MACE-MPA-0 (machine-learned potential) predicts that hcp rubidium (space group P63/mmc) has a volume per atom of 95 Å³ per atom. As measured, Rb (Im-3m) has a volume of 88.56 Å³/atom (90 K, diffraction).
DFT (PBEsol) predicts that Rb2MgZnF6 (space group P4/mmm) has a density ρ of 4.566 g/cc, a mean nearest-neighbour distance of 2.202 Å, an a of 4.084 Å, a c lattice constant of 8.169 Å and a mean bond length between the Mg site and its 6 nearest neighbours of 2.033 Å.
DFT (PBE) predicts that MgCdZnTe3 (space group P3m1) has a Debye temperature derived from elastic moduli of 181.4 K.
MEAM (force field) predicts that Mn6FeNi7 (space group P4/mmm) ((001) in-plane biaxial strain of -1.5%) (remark: doubtful: it relaxed to a cell whose proportions differ from the given one's by over 8%) has a volume per atom of 12 Å³ per atom.
DFT (PBEsol) gives calcite-type InBO3 (space group R-3c) (-1.5% biaxial strain in the (0001) plane) (remark: without LO-TO splitting) a top zone-centre optical mode of 1245 1/cm.
PET-OMat-S (machine-learned potential) gives CoNiB2 (space group P4/mmm) a min. optical phonon freq. at Γ (imag. as negative) of -70.04 1/cm.
DFT (PBEsol) predicts that MoCr2Si6 (space group C222) has a calculated bandgap of 0.2 eV.
MACE-MPA-0 (machine-learned potential) predicts that ZrNb5CN5 (space group P4mm) has a min. optical phonon freq. at Γ (imag. as negative) of 43.43 1/cm.
GW (G0W0 from LDA) predicts that 3C-aluminum nitride (P = 3 GPa) has a calculated bandgap of 4.9 eV. As measured, AlN (zinc blende, F-43m) at ambient pressure has a band gap of 5.34 eV (indirect).
DFT (PBEsol) gives NbVN2 (space group Pmm2) (-1.5% uniaxial strain along [100]) a volume per atom of 9 Å³ per atom.
PET-OMAD-S (machine-learned potential) gives B20 cobalt monosilicide (space group P213) ((001) in-plane biaxial strain of +1%) a strain-induced change in total energy of 2.628 meV/atom and an average in-plane normal stress (+ tensile, − compressive) of 3.948 GPa.
TPSS gives NaMnO2 (sodium manganese dioxide) (space group P-1) (remark: doubtful) a direction-averaged hole mass mh (harmonic mean) of 2.578 m₀.
HSE06@PBE gives Sr3P4 (space group Fdd2) a calculated bandgap of 1.5 eV.
optB88-vdW gives TiMoS4 (space group Pm) a DOS within ~0.2 eV of EF of 0.619 states/eV per atom.
DFT (PBE) predicts that Na2LiCo3O6 (space group C2/m) has a shortest bond length from O to its first coordination sphere of 1.932 Å and a largest O–ligand distance in the first coordination shell of 1.978 Å.
PBEsol+D3(BJ) predicts that Pb2ZnO3 (space group C2/m) (remark: doubtful) has a direction-averaged hole mass mh (harmonic mean) of 1.087 m₀.